Formula  Space group  Case  expt.  Theory  Result
GaAlPAs  Pmm2  (001) in-plane biaxial strain of +1%  -  GW (G₀W₀@PBE)  calculated energy gap 1.9 eV
ordered Ge0.5Si2.5N4  R-3m  -  -  r²SCAN  V/N 9 Å3/atom
Y2Sc2GaN5  R3m  constrained to the Y2Sc2InN5 lattice  -  GGA-PBEsol  calculated energy gap 0.4 eV
ferroelectric LiTaO3  -  (0001) in-plane biaxial strain of -1.2%  unstrained LiTaO3 (R3c): density = 7.5 g/cm³ (single crystal); unstrained LiTaO3 (rhombohedral, R3c): a = 5.153, c = 13.755 Å  GGA-PBE  lattice constant a 5.131 Å; lattice parameter c 14.03 Å; calculated density 7.348 g cm⁻³; mean nearest-neighbour distance 1.946 Å; shortest Li–X distance (X in the first shell) 2.029 Å; longest Li bond length in the first coordination shell 2.296 Å
NaPO3  R3m  -  NaPO3 (P21/c): volume = 13.12 Å³/atom (diffraction)  DFT-LDA  V/N 13 Å3/atom
PbO  -  sheet  -  r²SCAN  ionisation energy 4.8 eV
hexagonal diamond Sn  P63/mmc  -  Sn (I41/amd): volume = 27.05 Å³/atom (diffraction)  GGA-PBE  V/N 37 Å3/atom
BiFe2CoO6  P21/c  -  -  PBE+U  V/N 12 Å3/atom
orthorhombic SnF2  -  -  volume = 18.11 Å³/atom (diffraction)  GGA-PBEsol  V/N 17 Å3/atom
bcc Ti  -  -  volume = 17.68 Å³/atom (298 K, diffraction)  GGA-PBEsol  V/N 17 Å3/atom
hcp Ir  P63/mmc  -1% biaxial strain in the (0001) plane  unstrained Ir (Fm-3m): volume = 14.15 Å³/atom (diffraction)  DFT-LDA  V/N 14 Å3/atom
ScHf2Nb  Pmm2  +1.5% biaxial strain in the (001) plane, other dimensions held  -  GGA-PBE  DOS near E_F (about ±0.2 eV) 0.959 states/eV per atom; Fermi-surface average of v_F 2.824 10⁵ m/s; ΔE vs. the undeformed cell 6.591 meV/atom; average in-plane stress (σ_xx + σ_yy)/2 (tensile > 0) 3.461 GPa